Q: What does r²SCAN give for SnNb2O6 in C2/c?
A: The energy of formation is -2.59 eV/atom.

Q: What does HSE06 give for Rb3AgTe in P63/m?
A: The energy of formation is -0.60 eV/atom.

Task: estimate the r²SCAN result for ordered Ga0.25In0.75P0.75Sb0.25 in Cm.
Answer: energy of formation -0.26 eV/atom

Task: estimate the TM result for In2Al2N3As in Pmm2.
Answer: energy of formation -0.39 eV/atom

Q: What does OFR2 give for Ti2Cr2C3 in C2/m (remark: doubtful: it includes the strain energy of another functional's geometry)?
A: The energy of formation is -0.61 eV/atom.

Q: What does SevenNet-l3i5 (machine-learned potential) give for Rb2NaInBr4 in P2/m?
A: The energy of formation is -1.50 eV/atom.

Task: estimate the HSE06+D3(BJ) result for ordered InSbTe1.5S0.5Se in Pm.
Answer: energy of formation -0.19 eV/atom

Task: estimate the HSE06 result for HfTiSi in Fmmm.
Answer: energy of formation -0.73 eV/atom

Task: estimate the PET-OMAD-S (machine-learned potential) result for BaYAuTe3 in P21/m.
Answer: energy of formation -1.22 eV/atom

Q: What does r2SCAN+D3(BJ)-ATM give for BiGaF6 in R-3?
A: The energy of formation is -2.73 eV/atom.

Q: What does HSE06 give for Mg4LaGa3 in P4/mmm?
A: The energy of formation is -0.37 eV/atom.

Task: estimate the r2SCAN+D3(BJ) result for MgCuAgHfTe4 in I-4.
Answer: energy of formation -0.50 eV/atom

Q: What does r²SCAN give for Ga2Al3As4Sb in R3m?
A: The energy of formation is -0.46 eV/atom.

Q: What does r²SCAN give for CsAgZnTe2 in I-4m2?
A: The energy of formation is -0.68 eV/atom.

Task: estimate the PBEsol result for Cs2Sb2OTe3 in P1.
Answer: energy of formation -0.71 eV/atom

Task: estimate the LDA result for BiSI in C2/m (remark: doubtful: it includes the strain energy of another functional's geometry).
Answer: energy of formation -0.61 eV/atom
When BiSI (Pnma) is measured, the formation enthalpy is -116.3 kJ/mol (powder, 298 K, decomposition pressure measurements).